Simulation summary

According to GGA-PBEsol, AlIn₆P₃As₄ [R3m, rhombohedral] has a density of states within about 0.4 eV of the Fermi energy of 0.443 states/eV per atom.

According to GGA-PBEsol, Sn₄Hg₂Se₅Te [P3m1, trigonal] has a formation energy from the elements of -0.31 eV atom⁻¹.

At the CHGNet 0.3.0 (machine-learned potential) level, Ni4In3Sn2Sb [P3m1] (-2.4% biaxial strain in the (0001) plane) shows an E(ε) − E(0) of 3.926 meV per atom and a mean biaxial stress (tension positive) of -1.052 GPa.

According to r2SCANh, AuFeFBr3 [P1] has a magnetic moment of 0.00 μB per atom.

According to r2SCAN+SOC, Sn₂Rh₃Ca [P6/mmm, hexagonal] (cell parameters taken from CaRh₃Ge₂) (remark: doubtful) has a density of states within about 0.2 eV of the Fermi energy of 0.243 states/eV per atom.

According to r2SCAN meta-GGA, AuBaSeF [P4/nmm, tetragonal] (remark: without LO-TO splitting) has an ω_max(Γ) of 259 cm^-1.

At the DFT-LDA level, cubic perovskite cesium lead tribromide shows a hole conductivity effective mass (directional harmonic mean) of 0.106 m₀. As measured, CsPbBr3 (Pnma) has a hole mass of 0.26 m_e (angle-resolved photoelectron spectroscopy).

According to AM05, Bi2Sb4O8BrCl [I4/mmm] (on the lattice of In2Sb4O8BrCl) has an electron effective mass of 0.34 m₀.

At the SevenNet-l3i5 (machine-learned potential) level, copper(II) hexafluorozirconate [I4/m, tetragonal] (remark: without LO-TO splitting) shows an ω_max(Γ) of 646 cm^-1.

At the r2SCAN meta-GGA level, PbMoTiC [P6₃mc, hexagonal] shows a formation energy from the elements of -0.34 eV atom⁻¹.

At the r2SCAN meta-GGA level, HgRb₂Se₂ [C2/m, monoclinic] (cell parameters taken from Cs₂HgSe₂) shows a calculated minimum vertical band gap of 1.855 eV.

At the BEEF-vdW level, Ni₆Pt₅PdRu₂Mn₂ [Fmm2, orthorhombic] (remark: doubtful: it includes the strain energy of another functional's geometry) shows a formation energy from the elements of -0.09 eV atom⁻¹.

According to GGA-PBEsol, GaRuCl₆ [R3̄, rhombohedral] ((0001)-plane biaxial strain: -1.5%) has a magnetic moment of 0.12 μB per atom.

At the r2SCAN meta-GGA level, MgLa2Zn3 [P4/mmm] (+3% shear strain between [110] and [001]) shows an average nearest-neighbor distance ⟨dNN⟩ of 3.015 Å, a shortest bond length from Mg to its first coordination sphere of 2.848 Å and a largest Mg–ligand distance in the first coordination shell of 2.932 Å.

According to MACE-MPA-0 (machine-learned potential), Bi₂CaHg₂Na₂ [R3̄m, rhombohedral] ((0001)-plane biaxial strain: +1%) has an E(ε) − E(0) of 0.736 meV per atom and a mean biaxial stress (tension positive) of 0.370 GPa.

At the HSE06 hybrid DFT level, cubic TaPb₂ScO₆ [Fm3̄m, cubic] (P = 6 GPa) shows a calculated minimum vertical band gap of 3.664 eV.

According to r2SCAN meta-GGA, TiNi3 [Fm-3m] has a formation energy from the elements of -0.28 eV atom⁻¹. Experimentally, TiNi3 (P63/mmc) has a formation enthalpy of -169 kJ/mol (by direct synthesis calorimetry).

According to r2SCAN meta-GGA, AuNi₄Ti [F4̄3m, cubic] (P = 10 GPa) has a lattice parameter a of 6.553 Å, a density of 11.32 g/cm³ and an average nearest-neighbor distance ⟨dNN⟩ of 2.450 Å.

According to r2SCAN+rVV10, carbon dioxide [Pbcn, orthorhombic] (remark: doubtful) has a hole conductivity effective mass (directional harmonic mean) of 3.017 m₀.

According to HSE06 hybrid DFT, NiLuSi [I4₁md, tetragonal] has a second-order elastic constant C33 of 206.3 GPa, a second-order elastic constant C44 of 52.06 GPa, a Poisson's ratio from the Hill-averaged bulk and shear moduli of 0.309, a vL (polycrystal) of 4.763 km/s, a transverse acoustic velocity vT in polycrystalline form of 2.506 km/s and a Debye temperature ΘD from the average sound velocity of 322.9 K.

According to GFN1-xTB (tight binding), Al₇PAs₆ [R3m, rhombohedral] ((0001)-plane biaxial strain: +2%) has an E(ε) − E(0) of 6.862 meV per atom and a mean biaxial stress (tension positive) of 2.464 GPa.

At the r2SCAN meta-GGA level, Cu₄Si [I4/m, tetragonal] (+1% [110] uniaxial strain) shows a unit-cell edge length c of 3.651 Å, a density of 8.079 g/cm³, an average nearest-neighbor distance ⟨dNN⟩ of 2.478 Å, a shortest bond length from Cu to its first coordination sphere of 2.473 Å and a largest Cu–ligand distance in the first coordination shell of 2.576 Å. As measured, unstrained Cu4Si (phase not stated) has a density of 7.53 g/cm³.

According to PBEsol+SOC, CrSrO₂ [P4/mmm, tetragonal] has a largest single-site spin moment (m_max) of 3.035 Bohr magnetons and a maximum absolute local orbital moment of 0.033 Bohr magnetons.

At the PBE0 level, Ca2HfTiO6 [I4/m] (at 6 GPa) shows a calculated minimum vertical band gap of 5.416 eV.

At the r2SCAN+D3(BJ) level, ZrSPo [Pnma, orthorhombic] shows an atomic volume of 28.3 Å3/atom.

According to r2SCAN meta-GGA, CuLuO₃ [Pbcm, orthorhombic] has a lattice parameter a of 3.673 Å, a b-axis length of 12.10 Å, a unit-cell edge length c of 5.243 Å, a density of 8.170 g/cm³, an average nearest-neighbor distance ⟨dNN⟩ of 1.907 Å and a shortest bond length from Lu to its first coordination sphere of 2.252 Å.

According to GGA-PBEsol, B₇N₃P₃As [Imm2, orthorhombic] has a formation energy from the elements of -0.29 eV atom⁻¹.

According to LDA (VWN), NiPdCo₂Fe₄ [P4mm, tetragonal] (P = 6 GPa) has a magnetic moment of 1.86 μB per atom.

At the PET-OMat-S (machine-learned potential) level, Au₂Ir₃ [R3̄m, rhombohedral] shows a G_VRH of 75.24 GPa, a Hill-averaged Young's modulus of 203.6 GPa, a second-order elastic constant C11 of 374.3 GPa, a second-order elastic constant C12 of 175.8 GPa, a second-order elastic constant C13 of 170.9 GPa and a second-order elastic constant C33 of 305.7 GPa.

According to HSE06 hybrid DFT, Cu₃Mo₄ [Fmmm, orthorhombic] ([001] axis strained by +3.6%, remaining dimensions unchanged) has a density of states within about 0.2 eV of the Fermi energy of 0.581 states/eV per atom.

According to r2SCAN meta-GGA, tetragonal thallium indium ditelluride ((100)-plane biaxial strain: -2%) has an atomic volume of 33.4 Å3/atom. In experiments on unstrained TlInTe2 (I4/mcm), the volume is 32.28 Å³/atom (diffraction).

According to vdW-DF2, Ni₃Co₃FeMn [Cccm, orthorhombic] has a formation energy from the elements of -0.02 eV atom⁻¹.